Simulation summary

We ran DFT-r2SCAN on Zr2MgIn (Pmmm) (fixed Zr2ZnIn cell) and found that its calculated electronic band gap is 0.00 eV.

When AlB2PAs2 (Imm2) (at 15 GPa) is calculated with DFT-r2SCAN, the longest P–X distance (X = first-shell neighbor) is 1.919 angstrom and the relative change in volume ΔV/V0 is -9.801 %.

We ran DFT-PBEsol on Rb3AuC4N4 (R3c) (fixed K3AuC4N4 cell) (remark: without LO-TO splitting) and found that its top zone-centre optical mode is 2105 1/cm.

We ran DFT-r2SCAN on CdAgBi (P63mc) (remark: without LO-TO splitting) and found that its top zone-centre optical mode is 115 1/cm.

We ran r2SCAN+SOC on In2GaAl3Sb6 (P-4m2) and found that its mean atomic volume is 31.1 Å³ per atom.

As measured, As2Se3 (phase not stated) at ambient pressure has a smallest direct gap of 2.2 eV (single crystal, optical absorption and photoconduction). We ran HSE12s on As2Se3 (P-3m1) (pressurized to 1 GPa) and found that its calculated lowest direct bandgap is 0.892 eV.

We ran r2SCAN+rVV10 on PbAt2 (P63mc) and found that its mh* (harmonic average over directions) is 0.546 m_e.

We ran DFT-PBEsol on Rb2SnZn2Te4 (C2/m) and found that its lowest ω_opt(Γ) (< 0 if imaginary) is 40.04 1/cm.

We ran DFT-HSE06 on Y3Fe2Mg (P4/mmm) (remark: doubtful: it relaxed to a cell whose proportions differ from the given one's by over 8%) and found that its polycrystalline shear wave velocity is 2.677 km s⁻¹ and its Debye temperature from elastic constants is 304.0 K.

We ran r2SCAN+SOC on BaAg2AlSn (Imm2) and found that its electronic DOS in a window of about ±0.2 eV centered on the Fermi energy is 0.373 states/eV per atom.

When VPtS2Se2 (P3m1) is calculated with LDA (VWN), the electronic DOS in a window of about ±0.2 eV centered on the Fermi energy is 0.403 states/eV per atom, the DOS spin polarization near EF is 64.82 % and the highest spin magnetic moment among all atomic sites is 1.077 μB.

When Nb3Ru (Pm-3n) is calculated with SCAN+rVV10, the enthalpy of formation is -0.28 eV per atom.

Experimentally, Cd0.5Zn0.5S0.5Se0.5 (wurtzite, P63mc) has a band gap of 2.43 eV (film, 300 K, optical transmission). We ran revTPSS on CdZnSSe (Pmm2) and found that its calculated lowest direct bandgap is 1.127 eV.

We ran PET-OMat-S (machine-learned potential) on Ta5Ru (Cmmm) (remark: without LO-TO splitting) and found that its top zone-centre optical mode is 190 1/cm.

Measurements on unstrained C (diamond, Fd-3m) find a band gap of 5.4 eV (0 K). We ran DFT-PBEsol on C (Fd-3m) (uniaxially strained by +2.4% along [111]) and found that its calculated electronic band gap is 3.96 eV.

When BeSiBiSb (Cc) is calculated with DFT-PBEsol (remark: doubtful), the average high-frequency dielectric constant is 16.32 and the mean long-wavelength refractive index is 4.040.